[DFT (r2SCAN)] orthorhombic MnS (Cmc21): mean atomic volume = 21.4 Å³/atom [experimental value: MnS (F-43m): volume 21.95 Å³/atom (diffraction)]
[HSE06@PBE] rhombohedral PbB2GeO6 (R-3), +3% (0001) biaxial strain, out-of-plane dimension fixed: calculated direct gap Eg,dir = 5.474 eV
[DFT (r2SCAN)] orthorhombic BaF2 (Pnma): static k value = 10.7 [experimental value: BaF2 (fluorite, Fm-3m): static permittivity 7.33]
[DFT (PBEsol)] 2H-SiC (P63mc), (0001)-plane biaxial strain: -0.75%: ΔE vs. the undeformed cell = 2.363 meV/atom, mean in-plane stress σ∥ (positive = tensile) = -4.665 GPa
[DFT (r2SCAN)] rhombohedral AlScGaInS6 (R3) (remark: doubtful: it includes the strain energy of another functional's geometry): ΔHf = -1.16 eV atom⁻¹
[DFT (PBE)] trigonal ordered Ga0.5Al0.5N (P3m1): mean atomic volume = 11.2 Å³/atom
[GW (G0W0@PBE)] hexagonal Sr2RbAsI2 (P-6m2): calculated band gap = 1.58 eV
[DFT (LDA)] monoclinic LiAsBr4 (C2/m): mean atomic volume = 24.5 Å³/atom
[DFT (PBE)] monoclinic Cu4SiCO6 (C2): distance from carbon to the closest atom in its first coordination shell = 1.277 Å, longest C bond length in the first coordination shell = 1.329 Å
[PBE+D4] cubic Li6NBr3 (Fm-3m): calculated band gap = 2.28 eV
[DFT (LDA)] trigonal ordered InSe0.25S0.75 (P3m1): electron effective mass m* = 0.09 m_e
[DFT (LDA)] monoclinic ordered WSe0.25Te1.75 (Pm) (remark: doubtful): electron effective mass m* = 0.47 m_e
[DFT (PBE)] tetragonal IrMnTi2 (P4/mmm), cell parameters taken from Ti2MnCo: DOS near EF (about ±0.2 eV) = 0.210 states/eV per atom, mean carrier speed at the Fermi energy = 4.215 10⁵ m/s
[DFT (r2SCAN)] tetragonal Sc2CaGe2 (P4mm) (remark: doubtful: it includes the strain energy of another functional's geometry): ΔHf = -0.53 eV atom⁻¹
[DFT (PBEsol)] rhombohedral CsICl2 (R-3m): mean atomic volume = 34.2 Å³/atom [experimental value: volume 35.27 Å³/atom (diffraction)]
[DFT (PBE)] rutile GeO2 (P42/mnm): ρ = 6.017 g/cm³, average nearest-neighbor distance ⟨dNN⟩ = 1.892 Å, lattice parameter a = 4.467 Å, lattice parameter c = 2.894 Å, average distance from the Ge site to its 6 nearest neighbors = 1.908 Å [experimental value: density 6.239 g/cm³ (tetragonal, 298 K), a = 4.397, c = 2.863 Å (diffraction)]
[DFT (PBEsol)] hexagonal PbHgFe4 (P-6m2), cell parameters taken from Ru4HgPb: DOS near EF (about ±0.2 eV) = 1.071 states/eV per atom, spin polarization near EF = -67.16 %, maximum spin magnetic moment on a single atom = 2.748 μB
[DFT (LDA)] InAl2P3 (I-4m2), on the lattice of InAl2As3: bulk modulus B = 50 GPa
[WC] orthorhombic CrB4 (Pnnm): DOS near EF (about ±0.2 eV) = 0.087 states/eV per atom
[mBJ] monoclinic HfLi2O3 (C2/m), (001)-plane biaxial strain: +3%: calculated direct gap Eg,dir = 6.478 eV
[DFT (LDA)] antiperovskite InCo3N, opposite spins on successive (111) layers (remark: doubtful: it includes the strain energy of another functional's geometry): relative energy (reference: run with ferromagnetic initial moments) = 36.32 meV per Co atom
[DFT (PBE)] rhombohedral In2Sc2BN5 (R3m): calculated band gap = 0.93 eV
[revTPSS] rhombohedral CdCaLi4Ge2 (R-3m): DOS near EF (about ±0.2 eV) = 0.232 states/eV per atom
[revTPSS] SnSi2C3 (P3m1): ΔHf = 0.14 eV atom⁻¹